DFT results

| Compound | Symmetry | System | Theory | Result | expt. |
|---|---|---|---|---|---|
| orthorhombic WMoIrAg | Pmm2, no. 25 | uniaxial strain ∥ [100]: +1.6% | DFT (LDA) | cell parameter a 2.781 Å; b 4.429 Å; c-axis length 4.867 Å; ρ 16.06 g/cm^3; mean NN distance 2.732 Å; shortest Mo–neighbor distance in the first coordination shell 2.727 Å | - |
| cubic Y2O3 | - | (001)-plane biaxial strain: -1% | DFT (PBEsol) | volume per atom 14.5 Å³ per atom | unstrained Y2O3 (Ia-3): volume = 14.89 Å³/atom (diffraction) |
| InGaAl4N6 | Cm | -1.6% biaxial strain in the (100) plane | PET-OMAD-S+D3(BJ) (machine-learned potential) | volume per atom 11.0 Å³ per atom | - |
| tetragonal Ge2SiN4 | I-42d, no. 122 | - | DFT (r2SCAN) | volume per atom 10.7 Å³ per atom | - |
| cubic HfRh3 | Pm-3m, no. 221 | - | rev-vdW-DF2 | lowest q = 0 optical phonon frequency ν_opt (minus sign if imaginary) 130.9 cm^-1 | - |
| trigonal PbSiGe2 | P3m1, no. 156 | (11-20)-plane biaxial strain: -2% | DFT (PBE) | DOS within ~0.2 eV of E_F 0.172 states/eV per atom; elastic strain energy 6.441 meV/atom; mean in-plane stress σ_∥ (positive = tensile) -1.960 GPa | - |
| PdCo3GeSi3 | R3 | - | PET-MAD-S 1.6 (machine-learned potential) | volume per atom 11.8 Å³ per atom | - |
| tetragonal TaWC2 | P4/mmm, no. 123 | - | PW91 | DOS within ~0.2 eV of E_F 0.407 states/eV per atom; Fermi velocity averaged over the Fermi surface 8.244 10⁵ m/s | - |
| monoclinic K4AgAuSbAs | Cm, no. 8 | - | PET-OMAD-S (machine-learned potential) | volume per atom 30.8 Å³ per atom | - |
| 2H-SnS2 | - | (0001)-plane biaxial strain: -0.8% | MACE-MPA-0+D3(BJ) (machine-learned potential) | elastic strain energy 1.629 meV/atom; mean in-plane stress σ_∥ (positive = tensile) -1.497 GPa | - |
| orthorhombic P | Cmce, no. 64 | - | PBE+D3(BJ) | cell parameter a 3.327 Å; b 10.18 Å; c-axis length 4.164 Å; ρ 2.917 g/cm^3; mean NN distance 2.231 Å; shortest P–neighbor distance in the first coordination shell 2.231 Å | a = 3.316, b = 10.484, c = 4.379 Å (293 K, diffraction, on the paper's own axes), density = 2.69 g/cm³ (A17, 293 K) |
| trigonal Nb5MoC3N3 | P3m1, no. 156 | (0001)-plane biaxial strain: -0.75% | DFT (r2SCAN) | cell parameter a 2.990 Å; c-axis length 16.57 Å; ρ 8.264 g/cm^3; mean NN distance 2.179 Å; shortest Nb–neighbor distance in the first coordination shell 2.156 Å; maximum distance from Nb to its first-shell neighbors 2.307 Å | - |